Simulation summary

3R graphite (C); rev-vdW-DF2 (remark: without LO-TO splitting); ω_max(Γ): 1558 cm⁻¹; vs measured: C (diamond, Fd-3m): highest zone-centre phonon 1331 cm⁻¹ (Raman)
ordered Zn0.5Hg0.5PbO3 in R3, No. 146; MACE-MPA-0 (machine-learned potential); Hill-averaged shear modulus G_H: 44.63 GPa; VRH-averaged elastic modulus E: 119.1 GPa; highest zone-center phonon frequency of the computed cell: 568.9 cm⁻¹; ΔH_mix relative to ZnPbO3 (R3c) and HgPbO3 (R3c): 8.075 meV/atom; Poisson's ratio (Voigt–Reuss–Hill average): 0.335; longitudinal sound velocity v_l (polycrystalline): 4.388 km/s
Al5NAs2PSb in Cm, No. 8; LAK (remark: doubtful: it includes the strain energy of another functional's geometry); enthalpy of formation: -0.50 eV atom⁻¹
rutile-type ZrO2 in P42/mnm; HSE06 hybrid DFT (remark: without LO-TO splitting); ω_max(Γ): 787 cm⁻¹; vs measured: ZrO2 (monoclinic, P21/c): highest zone-centre phonon 753 cm⁻¹ (powder, Raman spectroscopy)
Co2WTa3 in Fmm2, No. 42, +0.75% isotropic strain within the (001) plane; DFT (PBEsol) (remark: without LO-TO splitting); ω_max(Γ): 346 cm⁻¹
zinc-blende CdS, +3% isotropic strain within the (111) plane; WC; volume: 25.7 Å³/atom; vs measured: unstrained CdS (F-43m): volume 24.81 Å³/atom (diffraction)
Re3Si4 in I4/mmm, No. 139; r2SCAN meta-GGA; lowest ω_opt(Γ) (< 0 if imaginary): 66.69 cm⁻¹
In7P4As3 in R3m, No. 160; PET-OMAD-S (machine-learned potential); lowest ω_opt(Γ) (< 0 if imaginary): 26.50 cm⁻¹
ordered Cd0.75Zn0.25Se in R3m, No. 160, at 2 GPa; HSE06 hybrid DFT; a-axis lattice constant: 4.207 Å; length of lattice vector c: 41.55 Å; density: 5.619 g/cm3; average nearest-neighbour interatomic distance: 2.557 Å; d_min(Se–first shell): 2.440 Å; distance from selenium to the furthest atom in its first coordination sphere: 2.626 Å
CaO2 in C2/c, No. 15; SOGGA11-X; volume: 12.5 Å³/atom
CaLi4Sb2 in R-3m, No. 166; r2SCAN meta-GGA; harmonic average of the effective mass of holes over crystal directions: 0.298 mₑ
SnNi8 in I4/mmm, No. 139, ε_biax = +3% in the (001) plane, all other strains zero; DFT (PBEsol) (remark: without LO-TO splitting); ω_max(Γ): 244 cm⁻¹